Computed values

ordered MoS1.5Se0.5 (No. 6), sheet, 1L; HSE06@PBE; computed smallest direct gap 2.260 eV
Al3PAs2 (No. 156); PBE; computed smallest direct gap 2.218 eV
orthorhombic GeS (Pnma), sheet, 2 layers; GLLB-SC; computed smallest direct gap 2.602 eV; vs experiment: bulk GeS (Pnma): smallest direct gap = 1.6 eV (single crystal, room-temperature absorption)
SrBiO2I (No. 63); PBEsol; computed smallest direct gap 3.234 eV
scandium aluminum oxide ScAlO3 (No. 12), (100) face, thickness t = 10.6 Å; PBEsol; computed smallest direct gap 3.552 eV
high-temperature clinoenstatite (MgSiO3) (No. 15); LDA; computed smallest direct gap 4.724 eV; vs experiment: MgSiO3 (enstatite, Pbca): band gap = 8.8 eV (300 K, normal-incidence specular reflectance)
(010) ordered GeSe0.5Te0.5 surface (No. 8), thickness t = 12.1 Å; WC; computed smallest direct gap 0.980 eV
cadmium antimonide CdSb (No. 61), (001) face, thickness t = 8.7 Å; r2SCAN; computed smallest direct gap 0.996 eV
BaSeS3 (P21/m), (001) surface, 6.8 Å film; r2SCAN+D3(BJ); computed smallest direct gap 1.644 eV
(10-10) wurtzite ZnO surface, thickness t = 5.6 Å; PBE+D3+U; computed smallest direct gap 1.823 eV; vs experiment: bulk ZnO (P63mc): band gap = 3.37 eV (powder, 10 K, photoluminescence)
β-GaSe (P63/mmc), sheet, 2 layers; PBE0@PBE; computed smallest direct gap 2.980 eV; vs experiment: bulk GaSe (P63/mmc): smallest direct gap = 1.97 eV (powder, diffuse reflectance)
TaPO5, (100) film, roughly 10 angstroms thick, using the ordered phase's crystallographic axes; HSE06@PBE; computed smallest direct gap 4.685 eV
Janus SnSSe (P3m1), sheet, 3 layers; PBE0@PBE; computed smallest direct gap 2.383 eV
lead oxide PbO (No. 129); r2SCAN; computed smallest direct gap 2.414 eV; vs experiment: smallest direct gap = 2.84 eV (300 K, optical absorption)
(11-20) B2AlP2As surface (No. 156), thickness t = 7.0 Å; PBE; computed smallest direct gap 0.841 eV
BN (No. 42), sheet, layer count 4; HSE03; computed smallest direct gap 5.190 eV; vs experiment: BN (hexagonal layered, P63/mmc): smallest direct gap = 6.36 eV (film, 300 K, photocurrent excitation spectroscopy)